DFT results

Crystal  Space group  Case  Theory  Remark  Result  measured
4H-GeC  P63mc  started as P63mc (form 1)  DFT (LDA)  -  density 6.054 g/cm³; mean distance to the nearest neighbour 1.959 Å; lattice constant a 3.198 Å; lattice constant c 10.49 Å; shortest distance from Ge to another atom 1.959 Å  -
trigonal CuGeAl2S5  P3m1  -  rev-vdW-DF2  -  density 3.684 g/cm³; mean distance to the nearest neighbour 2.418 Å; lattice constant a 3.528 Å; lattice constant c 14.65 Å; mean distance from the S site to its first shell of neighbours 2.507 Å  -
monoclinic NbAlP2Cl2  P2/m  -  PBE+D3(BJ)  -  density 3.682 g/cm³; mean distance to the nearest neighbour 2.470 Å; lattice constant a 5.967 Å; lattice constant b 2.976 Å; lattice constant c 6.471 Å; β of the conventional cell 97.19 °  -
monoclinic InAl2AsBi2  Cm  -  DFT (r2SCAN)  -  density 5.993 g/cm³; mean distance to the nearest neighbour 2.604 Å; lattice constant a 14.66 Å; lattice constant b 4.405 Å; lattice constant c 6.259 Å; β of the conventional cell 114.9 °  -
SbBN2  P-6m2  -  rev-vdW-DF2  -  density 5.503 g/cm³; mean distance to the nearest neighbour 1.940 Å; lattice constant a 3.360 Å; lattice constant c 4.958 Å; mean distance from the Sb site to its 3 nearest neighbours 1.940 Å  -
monoclinic SnGe3O7  C2  -  DFT (r2SCAN)  -  density 5.640 g/cm³; mean distance to the nearest neighbour 1.813 Å; lattice constant a 6.946 Å; lattice constant b 8.129 Å; lattice constant c 4.741 Å; β of the conventional cell 99.30 °  -
monoclinic SnSiO4  C2  -  DFT (PBEsol)  -  density 3.201 g/cm³; mean distance to the nearest neighbour 1.708 Å; lattice constant a 5.315 Å; lattice constant b 9.169 Å; lattice constant c 8.987 Å; β of the conventional cell 92.96 °  -
orthorhombic TaTiO4  Cmmm  -  DFT (PBE)  -  density 7.071 g/cm³; mean distance to the nearest neighbour 2.018 Å; lattice constant a 6.678 Å; lattice constant b 6.814 Å; lattice constant c 3.022 Å; mean distance from the Ta site to its 6 nearest neighbours 2.025 Å  -
6H-SiC  P63mc  started as P63mc (form 2)  DFT (PBEsol)  -  density 3.223 g/cm³; mean distance to the nearest neighbour 1.885 Å; lattice constant a 3.078 Å; lattice constant c 15.10 Å; shortest distance from Si to another atom 1.884 Å  density 3210 kg/m³ (6H, 300 K), a = 3.081, c = 15.117 Å (α)
Zr2TiWSi4  Pmm2  -  DFT (r2SCAN)  -  density 6.581 g/cm³; mean distance to the nearest neighbour 2.581 Å; lattice constant a 3.616 Å; lattice constant b 7.470 Å; lattice constant c 4.919 Å; mean distance from the W site to its 6 nearest neighbours 2.563 Å  -
cubic perovskite NiKF3  -  -  DFT (PBEsol)  doubtful  density 4.171 g/cm³; mean distance to the nearest neighbour 2.139 Å; lattice constant a 3.950 Å; mean distance from the Ni site to its 6 nearest neighbours 1.975 Å  density 3.978 g/cm³ (perovskite, 298 K, X-ray density, X-ray powder diffraction), a = 4.012 Å
trigonal HfSnS4  P-3m1  -  PBE+D3(BJ)  -  density 5.344 g/cm³; mean distance to the nearest neighbour 2.558 Å; lattice constant a 3.631 Å; lattice constant c 11.58 Å; mean distance from the Hf site to its 6 nearest neighbours 2.543 Å  -
NiTi  P4/mmm  -  DFT (PBE)  -  density 6.563 g/cm³; mean distance to the nearest neighbour 2.624 Å; lattice constant a 2.795 Å; lattice constant c 3.451 Å; shortest distance from Ni to another atom 2.624 Å  NiTi (β, Pm-3m): density 6.5 g/cm³
WC-type TaC  -  -  DFT (PBE)  -  density 13.81 g/cm³; mean distance to the nearest neighbour 2.275 Å; lattice constant a 3.050 Å; lattice constant c 2.879 Å; mean distance from the Ta site to its 6 nearest neighbours 2.275 Å  TaC (fcc, Fm-3m): density 14.5 g/cm³
tetragonal ZrCuTeO6  P42nm  -  DFT (PBEsol)  -  density 5.959 g/cm³; mean distance to the nearest neighbour 1.969 Å; lattice constant a 4.762 Å; lattice constant c 9.298 Å; mean distance from the Te site to its 6 nearest neighbours 1.943 Å  -
LiAuSb  F-43m  -1.5% uniaxial strain along [110]  DFT (LDA)  -  density 8.815 g/cm³; mean distance to the nearest neighbour 2.705 Å; shortest distance from Sb to its first shell of neighbours 2.703 Å; longest distance from Sb to its first shell of neighbours 2.720 Å; mean transverse strain 0.701 %  -
cubic CsPbCl3  Pm-3m  -  DFT (PBEsol)  -  density 4.182 g/cm³; mean distance to the nearest neighbour 3.041 Å; lattice constant a 5.617 Å; mean distance from the Cl site to its 2 nearest neighbours 2.809 Å  density 4.168 g/cm³ (cubic perovskite, 323 K, X-ray density), a = 5.605 Å (perovskite, high-temperature form, above 47 C)
ReTe2  P63/mmc  -  rev-vdW-DF2  -  density 9.375 g/cm³; mean distance to the nearest neighbour 2.702 Å; lattice constant a 3.680 Å; lattice constant c 13.33 Å; shortest distance from Re to another atom 2.702 Å  ReTe2 (orthorhombic, Pbca): density 9.712 g/cm³ (X-ray density)
KLaCrO3  Imm2  -  DFT (PBEsol)  not the ground state  density 5.331 g/cm³; mean distance to the nearest neighbour 2.095 Å; lattice constant a 3.640 Å; lattice constant b 3.816 Å; lattice constant c 12.47 Å; mean distance from the La site to its 7 nearest neighbours 2.567 Å  -
orthorhombic VScMg2  Pmmm  spins alternating (010) planes  DFT (PBE)  -  density 2.907 g/cm³; mean distance to the nearest neighbour 2.925 Å  -
trigonal HfZr5CN5  P3m1  -  DFT (PBEsol)  -  density 8.340 g/cm³; mean distance to the nearest neighbour 2.275 Å; lattice constant a 3.230 Å; lattice constant c 15.79 Å; mean distance from the Zr site to its 6 nearest neighbours 2.284 Å  -
HgSn4S5  I4/mmm  -  DFT (PBEsol)  -  density 6.050 g/cm³; mean distance to the nearest neighbour 2.795 Å; lattice constant a 3.992 Å; lattice constant c 28.80 Å; mean distance from the Hg site to its 6 nearest neighbours 2.868 Å  -
covellite CuS  P63/mmc  -  DFT (PBEsol)  -  density 4.822 g/cm³; mean distance to the nearest neighbour 2.181 Å; lattice constant a 3.751 Å; lattice constant c 16.21 Å; mean distance from the S site to its first shell of neighbours 2.228 Å  density 4.682 g/cm³ (covellite, 298 K, X-ray density), a = 3.79, c = 16.38 Å (covellite type (B18))
orthorhombic MgCaF4  Cmcm  -  DFT (PBE)  -  density 2.829 g/cm³; mean distance to the nearest neighbour 2.063 Å; lattice constant a 3.896 Å; lattice constant b 15.43 Å; lattice constant c 5.485 Å; shortest distance from Mg to another atom 1.906 Å  -
tetragonal TaBiLaKO6  P4mm  -  DFT (PBE)  doubtful  density 6.646 g/cm³; lattice constant c 10.20 Å  -
monoclinic La2KRbS4  C2/m  -  DFT (PBE)  -  density 3.634 g/cm³; mean distance to the nearest neighbour 3.017 Å; lattice constant a 15.26 Å; lattice constant b 4.312 Å; lattice constant c 7.471 Å; β of the conventional cell 99.34 °  -
orthorhombic TaW5  Cmmm  -  DFT (r2SCAN)  -  density 18.73 g/cm³; mean distance to the nearest neighbour 2.740 Å; lattice constant a 3.189 Å; lattice constant b 4.522 Å; lattice constant c 13.53 Å; mean distance from the Ta site to its 8 nearest neighbours 2.789 Å  -
monoclinic Cd2PbS3  Cc  Cc order  DFT (PBEsol)  -  density 5.426 g/cm³; mean distance to the nearest neighbour 2.550 Å; lattice constant a 7.323 Å; lattice constant b 13.58 Å; lattice constant c 6.925 Å; β of the conventional cell 110.1 °  -
triclinic Zn2CdMgO4  P1  P1 order with 47% unlike pairs  DFT (PBE)  -  density 5.141 g/cm³; mean distance to the nearest neighbour 2.017 Å; lattice constant a 6.363 Å; lattice constant b 6.771 Å; lattice constant c 7.977 Å  -
trigonal WTiSi  P3m1  -  DFT (PBEsol)  -  density 9.205 g/cm³; mean distance to the nearest neighbour 2.567 Å; lattice constant a 3.057 Å; lattice constant c 5.791 Å; mean distance from the Si site to its 6 nearest neighbours 2.587 Å  -
RuNbN2  I41/amd  -  DFT (PBEsol)  -  density 9.146 g/cm³; mean distance to the nearest neighbour 2.137 Å; lattice constant a 4.319 Å; lattice constant c 8.644 Å; mean distance from the Ru site to its 6 nearest neighbours 2.150 Å  -
monoclinic ZnMgSe2  Cm  -  DFT (PBEsol)  -  density 4.240 g/cm³; mean distance to the nearest neighbour 2.475 Å; lattice constant a 15.10 Å; lattice constant b 4.084 Å; lattice constant c 7.111 Å; β of the conventional cell 117.8 °  -